{"formula": "Al2GaInN4", "sg": "P-42m", "case": "+1.6% isotropic strain within the (110) plane", "xc": "MN15", "theoretical band gap [eV]": 4.56}
{"formula": "wurtzite ZnTe", "case": "uniaxial [11-20] strain of +1.5%, laterally clamped", "xc": "GLLB-SC", "theoretical band gap [eV]": 1.88, "measured": "ZnTe (P63mc): band gap = 2.3 eV (nanostructure, micro-photoluminescence of single nanowires at room temperature)"}
{"formula": "SnSi3CGe3", "sg": "Amm2", "xc": "DFT-HSE06", "theoretical band gap [eV]": 0.00}
{"formula": "rock-salt ScN", "sg": "Fm-3m", "xc": "DFT-HSE06", "theoretical band gap [eV]": 0.91, "measured": "band gap = 0.9 eV"}
{"formula": "Pb2Ge3", "sg": "C2/m", "case": "in the Sn2Ge3 lattice", "xc": "DFT-HSE06", "theoretical band gap [eV]": 0.00}
{"formula": "GePtO4", "sg": "I4_1md", "xc": "DFT-HSE06", "theoretical band gap [eV]": 2.83}
{"formula": "Ru4Sr2Si2AsP", "sg": "Amm2", "case": "uniaxial strain ε = -1% along [010]", "xc": "DFT-r2SCAN", "theoretical band gap [eV]": 0.00}
{"formula": "Al3Ga5Sb4As4", "sg": "Amm2", "xc": "M06-SX", "theoretical band gap [eV]": 0.95}
{"formula": "Zr4TeSe3", "sg": "I4mm", "xc": "HSE06+D3(BJ)", "theoretical band gap [eV]": 0.00}
{"formula": "ThO2", "sg": "Fm-3m", "case": "at 3 GPa", "xc": "DD-RSH-CAM", "theoretical band gap [eV]": 7.22, "measured": "ThO2 (fluorite (cubic), Fm-3m) at ambient pressure: band gap = 5.4 eV (single crystal, spectroscopic ellipsometry)"}
{"formula": "Au5Ta", "sg": "C2/m", "xc": "HISS+SOC", "theoretical band gap [eV]": 0.00}
{"formula": "ZnIrTa", "sg": "Imm2", "case": "in the TaIrAu lattice", "xc": "r2SCAN+rVV10", "theoretical band gap [eV]": 0.00}